Computed values

Task: estimate the HSE result for hexagonal RbVCl3 [P6_3/mmc] (remark: not the ground state).
Answer: net magnetic moment μ 0.60 μB/atom

Task: estimate the GGA-PBEsol result for half-Heusler LuNiSb [F-43m] (at 8 GPa) (remark: without LO-TO splitting).
Answer: maximum zone-center phonon frequency (no LO-TO splitting) 222 cm^-1

Q: What does optB86b-vdW give for tetragonal Ba3SrBr4I4 [I4mm]?
A: The calculated E_g is 3.55 eV.

Q: What does r²SCAN give for hexagonal BaCdOPo [P6_3mc] (remark: doubtful: two programs disagree under PBEsol)?
A: The average electronic part of the relative permittivity is 6.439 and the n_∞ (orientational average) is 2.538.

Task: estimate the r2SCAN+D3(BJ)-ATM result for trigonal Cs2PdF6 [P-3m1] (under 20 GPa).
Answer: ε(0) 4.7

Task: estimate the mTASK result for trigonal Mg3Mn3Se4Te2 [P3m1] (lattice fixed to that of Mg3Zn3Se4Te2).
Answer: calculated E_g 2.18 eV

Q: What does HISS give for monoclinic W2OF8 [C2/m] (+1.2% biaxial strain parallel to (001))?
A: The calculated direct gap E_g,dir is 1.733 eV.

Experiment gives SiC (6H, P63mc) a thermal conductivity of 273 W/(m K) (single crystal, along c, 300 K, semi-insulating). Experiment gives SiC (α, P63mc) a thermal conductivity of 500 W/(m K) (298 K) and a thermal conductivity of 490 W/(m K) (in the basal plane).
Q: What does GGA-PBEsol give for wurtzite carborundum?
A: The min. optical phonon freq. at Γ (imag. as negative) is 253.4 cm^-1, the direction-averaged lattice contribution to the thermal conductivity at room temperature is 495.1 W/(m·K), the κ_L (⊥ c, 300 K) is 517.5 W/(m·K), the lattice thermal conductivity parallel to c (300 K) is 450.2 W/(m·K) and the mean κ_lat of the monoisotopic crystal at room temperature is 560.0 W/(m·K).

Q: What does r²SCAN give for tetragonal SrNi2Si2N [I4/mmm]?
A: The lattice parameter a is 3.832 Å, the c is 11.81 Å, the crystal density is 5.271 g/cm3, the average nearest-neighbor distance is 2.073 Å, the minimum first-shell distance around N is 1.727 Å and the longest N–X distance (X = first-shell neighbor) is 1.727 Å.

Q: What does r²SCAN give for NbNi3Al4 [Pm]?
A: The DOS near E_F (about ±0.2 eV) is 0.677 states/eV per atom.

Q: What does optPBE-vdW give for BaNi2Sn2O7 [I4/mmm] (remark: not the ground state)?
A: The DOS near E_F (about ±0.4 eV) is 0.115 states/eV per atom, the near-E_F spin polarization is 12.17 % and the largest local spin magnetic moment μ_spin is 1.567 μ_B.

Q: What does r²SCAN give for rhombohedral InB3Sb2As2 [R3m]?
A: The crystal density is 5.806 g/cm3, the average nearest-neighbor distance is 2.204 Å, the lattice parameter a is 3.762 Å, the c is 37.85 Å and the mean distance between the boron site and the 4 closest atoms is 2.249 Å.

Q: What does rSCAN give for tetragonal VZrCN [I4_1md]?
A: The DOS near E_F (about ±0.2 eV) is 0.574 states/eV per atom.

Q: What does vdW-DF2 give for MnPd5 [P-62m] (+2.25% shear strain between [1-100] and [11-20]) (remark: not the ground state)?
A: The calculated E_g is 0.00 eV.

Q: What does SevenNet-l3i5 (machine-learned potential) give for monoclinic barium bismuth oxide [C2/m] (+1% biaxial strain parallel to (001))?
A: The E(ε) − E(0) is 1.716 meV atom⁻¹ and the average in-plane normal stress (+ tensile, − compressive) is 1.586 GPa.

Task: estimate the r²SCAN result for tetragonal Ta2Pb [I4/mmm] (-1.2% biaxial strain parallel to (110)).
Answer: cell volume per atom 19.4 Å3/atom

Task: estimate the HSE result for In2ZnSiN4 [Pm].
Answer: calculated direct gap E_g,dir 1.547 eV

Measurements on YSeF (Pnma) find a volume of 21.28 Å³/atom (diffraction).
Q: What does rVV10 give for hexagonal yttrium selenide fluoride [P-6m2]?
A: The cell volume per atom is 18.7 Å3/atom.

Task: estimate the SevenNet-0 (machine-learned potential) result for BaSrCa2Sb2O [I4mm] (-3.6% biaxial strain in the (001) plane, other dimensions held).
Answer: min. optical phonon freq. at Γ (imag. as negative) 55.69 cm^-1

Task: estimate the PET-OMat-S (machine-learned potential) result for tetragonal Sc2CrAuC [P4/mmm] (under 4 GPa).
Answer: min. optical phonon freq. at Γ (imag. as negative) 92.26 cm^-1

Q: What does RPA@r2SCAN give for cubic NaCaSb [F-43m]?
A: The formation enthalpy is -0.91 eV atom⁻¹.

Q: What does r²SCAN give for orthorhombic Ti2VMoN2 [Imm2]?
A: The longest Ti–X distance (X = first-shell neighbor) is 2.123 Å.

Task: estimate the r²SCAN result for tetragonal Y3PdGa2 [P4/mmm].
Answer: formation enthalpy -0.75 eV atom⁻¹

Task: estimate the PET-OMat-S (machine-learned potential) result for trigonal GaAl3As2Sb2 [P3m1].
Answer: Hill-averaged shear modulus G_H 31.04 GPa, isotropic Young's modulus in the Voigt–Reuss–Hill (VRH) scheme 77.98 GPa, C11 97.25 GPa, C12 35.58 GPa, C13 24.52 GPa and C33 115.8 GPa